{"compound": "Ba₂CaNbO₆", "space_group": "C2/m", "system": "uniaxially strained by -1.5% along [100]", "method": "PET-MAD-S 1.6 (machine-learned potential)", "remark": "without LO-TO splitting", "highest phonon wavenumber at q = 0 (without LO–TO splitting) [cm-1]": 758}
{"compound": "BaYSb", "space_group": "P4/nmm", "method": "r²SCAN", "lowest q = 0 optical phonon frequency ν_opt (minus sign if imaginary) [cm-1]": 53.17}
{"compound": "BaRuCuGe₂", "space_group": "I4̄m2", "method": "r²SCAN", "bulk resistivity × MFP, c direction [10⁻¹⁶ Ω m²]": 101.0}
{"compound": "Ta₅Pt", "space_group": "C2/m", "system": "+1.5% (100) biaxial strain", "method": "r²SCAN", "electronic density of states near the Fermi level (within about 0.2 eV) [states/eV per atom]": 0.635, "energy difference ΔE with respect to the unstrained lattice [meV per atom]": 7.012, "average in-plane stress (tensile positive) [GPa]": 4.228}
{"compound": "TaRhAl", "space_group": "Imma", "method": "HSE", "lowest q = 0 optical phonon frequency ν_opt (minus sign if imaginary) [cm-1]": -46.93}
{"compound": "ScNiCu", "space_group": "Cmcm", "method": "GGA-PBEsol", "B0 [GPa]": 129}
{"compound": "ZrAl2Mn3", "space_group": "P4/mmm", "method": "r²SCAN", "lowest q = 0 optical phonon frequency ν_opt (minus sign if imaginary) [cm-1]": 132.5}
{"compound": "InAl₄P₃As₂", "space_group": "R3m", "system": "at 1.5 GPa", "method": "GGA-PBEsol", "lowest q = 0 optical phonon frequency ν_opt (minus sign if imaginary) [cm-1]": 45.67}
{"compound": "Tl4AgBr3I2", "space_group": "C2/m", "method": "r2SCAN+SOC", "formation enthalpy [eV per atom]": -0.80}
{"compound": "Cu3Nb2O8", "space_group": "P-1", "expt.": "ordered moment = 0.89 μB (triclinic, polar helicoidal magnetic phase, powder, for Cu, 1.6 K)", "method": "HSE", "remark": "not the ground state", "largest local spin magnetic moment μ_spin [Bohr magnetons]": 0.761}
{"compound": "ordered Mg₀.₅Zn₀.₅O", "space_group": "P4/mmm", "system": "uniaxially strained by -3% along [110]", "expt.": "Mg0.5Zn0.5O (alloy, P63mc): band gap = 4.5 eV (film)", "method": "BEEF-vdW", "calculated smallest valence-to-conduction band gap at the same k-point [eV]": 2.644}
{"compound": "Sn2GeSi", "space_group": "P-6m2", "method": "PBEsol+D3(BJ)", "electronic density of states near the Fermi level (within about 0.2 eV) [states/eV per atom]": 0.034}